Q: What does r²SCAN give for VMnFeMg (No. 216) (remark: doubtful)?
A: The average volume per atom is 15 Å³ per atom.

Task: estimate the r²SCAN result for WMo6 (No. 12) (+1.6% (001) biaxial strain).
Answer: average volume per atom 16 Å³ per atom

Task: estimate the SCAN+rVV10 result for V3Se (No. 121) (+1.5% axial strain in the [001] direction).
Answer: electronic density of states near the Fermi level (within about 0.4 eV) 0.820 states/eV per atom

Q: What does LAK give for BiTaO4 (I41/amd)?
A: The effective mass of electrons is 0.52 m0.

Task: estimate the r²SCAN result for V2FeCo3 (No. 5) (+3% (001) biaxial strain) (remark: doubtful).
Answer: electronic density of states near the Fermi level (within about 0.2 eV) 0.962 states/eV per atom, electron spin polarization in an energy window around EF -33.53 % and largest on-site spin moment 2.563 μB

Task: estimate the PBEsol+DMFT result for antiperovskite FeCo3N (uniaxially strained by +2.4% along [110], zero transverse strain).
Answer: largest paramagnetic-state d-shell local moment at long times 2.838 μB and maximum equal-time d-shell moment 2.953 μB

Q: What does r²SCAN+SOC give for Dy4SiSe3 (No. 139)?
A: The calculated band gap is 0.0 eV.

Q: What does LDA give for ordered KAl0.5In0.5Sb (No. 8)?
A: The ΔHf is -0.4 eV/atom.

Task: estimate the r²SCAN result for CuAu-type NbIr (+2% axial strain in the [001] direction) (remark: doubtful).
Answer: E_strain 6.370 meV/atom

Q: What does MS2 give for Ge3Sn8C (No. 156) (+3% (0001) biaxial strain)?
A: The electronic density of states near the Fermi level (within about 0.4 eV) is 0.172 states/eV per atom.

Q: What does PBEsol+SOC give for RhPd3 (No. 59) (remark: doubtful: the run may have ended in a false, metastable or unconverged electronic or spin state)?
A: The magnetic moment is 0.0 μ_B/atom.

Task: estimate the SevenNet-l3i5 (machine-learned potential) result for HfTi2O6 (No. 12) (remark: without LO-TO splitting).
Answer: highest-frequency Γ mode without LO–TO splitting 783 cm⁻¹

Q: What does MACE-MPA-0 (machine-learned potential) give for Mo4CrAlN2 (No. 187) (remark: doubtful: it relaxed to a cell whose proportions differ from the given one's by over 8%)?
A: The ΔHf is -0.1 eV/atom.

Task: estimate the PET-OMAD-S (machine-learned potential) result for RuO2 (P42/mnm) (+1.5% shear strain between [110] and [001]).
Answer: E_strain 0.729 meV/atom and shear stress τ 1.528 GPa

Task: estimate the GGA-PBEsol result for ordered InAs0.2Sb0.8 (No. 160).
Answer: ΔHf -0.1 eV/atom

Q: What does r²SCAN give for TiS (No. 187) (at 16 GPa)?
A: The average volume per atom is 14 Å³ per atom.
Measurements on TiS (R-3m) at ambient pressure find a volume of 14.86 Å³/atom (diffraction).

Task: estimate the PET-OMAD-S (machine-learned potential) result for WTa2Mo2C5 (No. 160) (remark: without LO-TO splitting).
Answer: highest-frequency Γ mode without LO–TO splitting 701 cm⁻¹

Task: estimate the MACE-MPA-0 (machine-learned potential) result for CuSnCl3 (No. 6).
Answer: bulk modulus B 9 GPa

Q: What does HSE give for Y4SbTe3S (No. 8) (lattice parameters set to Sc4SbTe3S values)?
A: The calculated band gap is 0.0 eV.

Task: estimate the r²SCAN result for CoPt3 (Pm-3m) (+1% biaxial strain in the (110) plane) (remark: doubtful: the run may have ended in a false, metastable or unconverged electronic or spin state).
Answer: electronic density of states near the Fermi level (within about 0.2 eV) 1.381 states/eV per atom, mean Fermi velocity ⟨vF⟩ 3.120 10⁵ m/s, electron spin polarization in an energy window around EF -55.63 %, largest on-site spin moment 2.265 μB and E_strain 6.096 meV/atom
Measurements on unstrained CoPt3 (Cu3Au type, Pm-3m) find an ordered moment of 1.64 μB (for Co, atomically ordered).

Task: estimate the AM05 result for VB3 (No. 166) (remark: doubtful: it includes the strain energy of another functional's geometry).
Answer: ΔHf -0.5 eV/atom

Task: estimate the LC-ωPBE result for Zr2Sn2S7Se (Cm).
Answer: calculated direct band gap 5.594 eV

Task: estimate the HSE result for Ba2TlNbO6 (R-3).
Answer: ΔHf -2.5 eV/atom

Task: estimate the MACE-MPA-0 (machine-learned potential) result for WNb2Ge2Si4 (No. 12) (+2% axial strain in the [001] direction).
Answer: E_strain 6.977 meV/atom and σ (uniaxial, tension positive) 7.570 GPa

Q: What does GW (G0W0 from r²SCAN) give for SnS2 (No. 187)?
A: The calculated direct band gap is 1.417 eV and the median optical excitation energy is 6.145 eV.
Experimentally, SnS2 (CdI2 type, P-3m1) has a smallest direct gap of 2.88 eV (single crystal, forbidden direct transitions, optical absorption).

Q: What does DD-r²SCANH give for CdI3 (No. 5) (+2.4% (100) biaxial strain)?
A: The onset of the high-absorption region (α ≥ 10/μm) is 3.854 eV, the optical reflectivity at a wavelength of 589 nm is 12.54 %, the index of refraction n for 589 nm light is 2.096, the imaginary part of the refractive index at 589 nm is 0.000, the index of refraction n for 193 nm light is 1.802 and the imaginary part of the refractive index at 193 nm is 0.854.

Task: estimate the HSE12s result for Te (P41).
Answer: calculated band gap 0.5 eV
Experiment gives Te (trigonal) a band gap of 0.33 eV (300 K, direct).

Task: estimate the GGA-PBEsol result for Cd3Sn3S4Se2 (No. 12).
Answer: volumetric mass density 5.971 g cm⁻³, average nearest-neighbour interatomic distance 2.759 Å, lattice constant a 17.38 Å, length of lattice vector b 4.027 Å, unit cell dimension c 7.961 Å and angle between the a and c axes of the conventional cell 102.1 degrees

Q: What does LDA give for WCo2Zn (P4/mmm) (-1.6% biaxial strain in the (001) plane)?
A: The electronic density of states near the Fermi level (within about 0.2 eV) is 0.732 states/eV per atom, the mean Fermi velocity ⟨vF⟩ is 3.916 10⁵ m/s, the E_strain is 6.568 meV/atom and the average of the two in-plane principal stresses (tension taken as positive) is -5.519 GPa.

Task: estimate the HSE result for Gd3YCd12 (P-6m2).
Answer: electronic density of states near the Fermi level (within about 0.4 eV) 0.429 states/eV per atom, electron spin polarization in an energy window around EF -6.59 % and largest on-site spin moment 7.270 μB

Task: estimate the GGA-PBEsol result for Pt2Cu7 (P-31m).
Answer: electronic density of states near the Fermi level (within about 0.2 eV) 0.427 states/eV per atom, G_VRH 63.79 GPa, isotropic Young's modulus in the Voigt–Reuss–Hill (VRH) scheme 172.4 GPa, elastic stiffness constant C11 302.8 GPa, elastic stiffness constant C12 156.7 GPa and elastic stiffness constant C13 128.6 GPa

Task: estimate the r²SCAN result for IrCo4Ni2 (No. 160) (-3% equibiaxial strain in (0001), other strain components zero).
Answer: magnetic moment 1.3 μ_B/atom